We ran r2SCAN on ordered Si0.5Ge2.5Sb4 in Pm and found that its N(E) within ~0.4 eV of EF is 0.244 states/eV per atom. We ran r2SCAN on MoSeTe in P-6m2 and found that its hole conductivity effective mass (directional harmonic mean) is 1.000 m₀. When HfZrN2 in P-3m1 (+0.75% uniaxial strain along [11-20]) is calculated with LDA, the N(E) within ~0.2 eV of EF is 0.273 states/eV per atom, the energy relative to the unstrained structure is 0.877 meV atom⁻¹ and the stress along the uniaxial loading direction (positive for tension) is 3.582 GPa. We ran r2SCAN on Y2ScIn3N6 in C2 (uniaxial [001] strain of +2.4%, laterally clamped) and found that its CBM effective mass is 0.18 m₀. When Pb5HgSe5Te in P3m1 is calculated with LDA, the formation energy is -0.3 eV atom⁻¹. We ran r2SCAN on HfZr2TiO8 in C222 (+1.6% [001] uniaxial strain) (remark: without LO-TO splitting) and found that its highest phonon wavenumber at q = 0 (without LO–TO splitting) is 814 cm^-1. When In4GaAs3N8 in P3m1 is calculated with BLYP (remark: doubtful: it includes the strain energy of another functional's geometry), the formation energy is 0.3 eV atom⁻¹. We ran Tersoff (force field) on hexagonal-diamond Ge (uniaxial [11-20] strain of +2.4%, laterally clamped) (remark: without LO-TO splitting) and found that its highest phonon wavenumber at q = 0 (without LO–TO splitting) is 323 cm^-1. Experiment gives unstrained Ge (4-layer polytype, P63/mmc) a highest zone-centre phonon of 299 cm⁻¹ (powder, Raman). We ran PBEsol on InSb in Immm (under biaxial strain of -1.5% in the (100) plane) and found that its cell length a is 3.211 angstrom, its unit-cell parameter b is 5.481 angstrom, its c lattice constant is 5.900 angstrom, its volumetric mass density is 7.567 g cm⁻³, its average nearest-neighbor distance is 2.950 angstrom and its shortest Sb–neighbor distance in the first coordination shell is 2.950 angstrom. In the lab, InSb (Immm) shows a = 3.18 Å (synchrotron X-ray diffraction, on the paper's own axes). In the lab, unstrained InSb (F-43m) shows a density of 5.775 g/cm³ (298 K). When LaCdGa in P-6m2 is calculated with PBE (remark: doubtful: it includes the strain energy of another functional's geometry), the formation energy is -0.5 eV atom⁻¹. We ran optB88-vdW on SrC2N2Te2 in C2/c (remark: doubtful) and found that its hole conductivity effective mass (directional harmonic mean) is 1.280 m₀. When InGaO3 in R-3 is calculated with RPBE, the calculated band gap Eg is 1.5 eV. In experiments on InGaO3 (β-Ga2O3 type, C2/m), the band gap is 3.3 eV (approximate). We ran PBEsol on Au in Fm-3m and found that its N(E) within ~0.2 eV of EF is 0.284 states/eV per atom and its average Fermi velocity is 13.35 10⁵ m/s. When brookite TiO2 in Pbca (-1.6% biaxial strain in the (010) plane) is calculated with GFN1-xTB (tight binding), the cell volume per atom is 9 Å³ per atom. Experiment gives unstrained TiO2 (Pbca) a volume of 10.72 Å³/atom (diffraction). We ran GFN1-xTB (tight binding) on NbMoS3Se in P3m1 (under an applied pressure of 0.5 GPa) (remark: doubtful: it relaxed to a cell whose proportions differ from the given one's by over 8%) and found that its N(E) within ~0.2 eV of EF is 0.750 states/eV per atom. When Al2AsBi in R3m (keeping the Al2SbBi lattice) is calculated with HSEsol, the calculated band gap Eg is 0.0 eV.